First-principles data

1. orthorhombic PdHfSi (Pnma): SevenNet-l3i5 (machine-learned potential) volume 16.3 Å³ per atom [experiment: volume = 16.05 Å³/atom (diffraction)]
2. orthorhombic iron digermanide (FeGe2) (Fmmm), (001) in-plane biaxial strain of +2%: DFT (PBE) calculated bandgap 0.00 eV [experiment: unstrained FeGe2 (I4/mcm): band gap = 0 eV (metallic, no gap)]
3. monoclinic hafnium tetrachloride (HfCl4) (P2/c): rev-vdW-DF2 (remark: doubtful) directional harmonic mean hole mass ⟨1/mh*⟩⁻¹ 1.671 m_e
4. monoclinic Ge2HfN4 (Pm), biaxially strained by +4.5% in the (010) plane, cell otherwise fixed: DFT (PBE) (remark: doubtful) directional harmonic mean hole mass ⟨1/mh*⟩⁻¹ 1.052 m_e
5. Zr2VRu3Si3 (Amm2): SevenNet-0 (machine-learned potential) isotropic shear modulus μ (Hill approximation) 46.06 GPa, VRH-averaged elastic modulus E 127.6 GPa
6. orthorhombic Mn2Ca3O7 (Cmc21), ε = +3% along [001], all other strain components zero: DFT (PBEsol) (remark: doubtful) directional harmonic mean hole mass ⟨1/mh*⟩⁻¹ 4.737 m_e
7. tetragonal AlTa (P4/mmm): SevenNet-l3i5 (machine-learned potential) volume 16.8 Å³ per atom
8. B2 AuCd (Pm-3m): r2SCAN meta-GGA volume 18.9 Å³ per atom [experiment: volume = 18.30 Å³/atom (diffraction)]
9. ReSeTe, 2D form: DFT (PBEsol) DOS within ~0.2 eV of EF 0.869 states/eV per atom
10. monoclinic ordered Sn0.5Si2Ge1.5C (Cm): optB88-vdW DOS within ~0.2 eV of EF 0.053 states/eV per atom
11. hexagonal ordered InGa0.5Al0.5O3 (P-6m2): DFT (PBE) volume 11.8 Å³ per atom
12. monoclinic RuTiO4 (P21/c), biaxially strained by +3% in the (010) plane, cell otherwise fixed: DFT (PBE) magnetic moment per atom 0.11 μ_B/atom
13. L12 FePt3: PW91 (remark: not the ground state) volume 15.0 Å³ per atom [experiment: volume = 14.42 Å³/atom (diffraction)]
14. Zr3NbC4 (R-3m): PET-OMAD-S (machine-learned potential) volume 12.2 Å³ per atom
15. NaCuO (P4/mmm): DFT (PBE) isotropic shear modulus μ (Hill approximation) 33.96 GPa, VRH-averaged elastic modulus E 85.27 GPa, maximum zone-centre vibrational frequency of the computational cell 737.7 cm-1, Poisson's ratio from the Hill-averaged bulk and shear moduli 0.256, longitudinal sound velocity vl (polycrystalline) 5.180 km s⁻¹, aggregate shear-wave velocity VS 2.968 km s⁻¹
16. tetragonal hafnium dioxide: DFT (PBE) calculated bandgap 4.73 eV [experiment: HfO2 (phase not stated): band gap = 5.8 eV (approximate value)]